SrMnF6 in R-3
functional: r2SCAN+U
remark: without LO-TO splitting
highest-frequency Γ mode without LO–TO splitting: 613 cm^-1

KCr(C2O4)2·2H2O in C2/m
functional: r2SCAN+U
remark: without LO-TO splitting
highest-frequency Γ mode without LO–TO splitting: 3188 cm^-1

CaIn2F8 in C2/m
functional: r²SCAN
remark: has imaginary modes; without LO-TO splitting
highest-frequency Γ mode without LO–TO splitting: 488 cm^-1

KSr(BH4)3 in Pna21
functional: r²SCAN
remark: without LO-TO splitting
highest-frequency Γ mode without LO–TO splitting: 2449 cm^-1

CaLa4Cu6S10 in P-1
functional: r²SCAN
remark: without LO-TO splitting
highest-frequency Γ mode without LO–TO splitting: 331 cm^-1

K3AcBi2S6 in C2/m
functional: r2SCAN+rVV10
remark: without LO-TO splitting
highest-frequency Γ mode without LO–TO splitting: 257 cm^-1

neodymium dioxymonocyanamide in P-3m1
functional: r²SCAN
remark: without LO-TO splitting
highest-frequency Γ mode without LO–TO splitting: 2107 cm^-1

calcium scandate in Cmcm
functional: r²SCAN
remark: without LO-TO splitting
highest-frequency Γ mode without LO–TO splitting: 681 cm^-1

Mg14FeVO16 in Pmmm
functional: r2SCAN+U
remark: without LO-TO splitting
highest-frequency Γ mode without LO–TO splitting: 635 cm^-1

ScNiGa2 in Cmcm
functional: r²SCAN
remark: without LO-TO splitting
highest-frequency Γ mode without LO–TO splitting: 261 cm^-1

cation-ordered rock-salt lithium orthoniobate
functional: r²SCAN
remark: without LO-TO splitting
highest-frequency Γ mode without LO–TO splitting: 827 cm^-1

BaWF7 in P21/m
functional: r2SCAN+U
remark: has imaginary modes; without LO-TO splitting
highest-frequency Γ mode without LO–TO splitting: 649 cm^-1

MnFeGaO4 in Imma
functional: r2SCAN+U
remark: without LO-TO splitting
highest-frequency Γ mode without LO–TO splitting: 666 cm^-1

CsVI3 in P63/mmc
functional: r2SCAN+U+rVV10
remark: without LO-TO splitting
highest-frequency Γ mode without LO–TO splitting: 209 cm^-1

TlGeS2 in Pnma
functional: r2SCAN+rVV10
remark: without LO-TO splitting
highest-frequency Γ mode without LO–TO splitting: 423 cm^-1

hafnium disulfide in P63/mmc
functional: r2SCAN+rVV10
remark: has imaginary modes; without LO-TO splitting
highest-frequency Γ mode without LO–TO splitting: 334 cm^-1
measured: HfS2 (1T, P-3m1): highest zone-centre phonon 340.2 cm⁻¹ (300 K, Raman scattering)

calcium tartrate in C2221
functional: r²SCAN
remark: without LO-TO splitting
highest-frequency Γ mode without LO–TO splitting: 3259 cm^-1

BaSn(BO3)2 in R-3
functional: r²SCAN
remark: without LO-TO splitting
highest-frequency Γ mode without LO–TO splitting: 1239 cm^-1

brannerite-type manganese metavanadate
functional: r2SCAN+U
remark: without LO-TO splitting
highest-frequency Γ mode without LO–TO splitting: 874 cm^-1

Cu2ZnSiSe4 in I-4
functional: r²SCAN
remark: without LO-TO splitting
highest-frequency Γ mode without LO–TO splitting: 389 cm^-1

La3AgSiSe7 in P63
functional: r²SCAN
remark: without LO-TO splitting
highest-frequency Γ mode without LO–TO splitting: 441 cm^-1

NbOF3 in P212121
functional: r²SCAN
remark: without LO-TO splitting
highest-frequency Γ mode without LO–TO splitting: 985 cm^-1

rubidium tetrabromoaurate in P21/c
functional: r2SCAN+rVV10
remark: without LO-TO splitting
highest-frequency Γ mode without LO–TO splitting: 249 cm^-1

Ba2Ni(PO4)2 in P21/c
functional: r2SCAN+U
remark: without LO-TO splitting
highest-frequency Γ mode without LO–TO splitting: 1166 cm^-1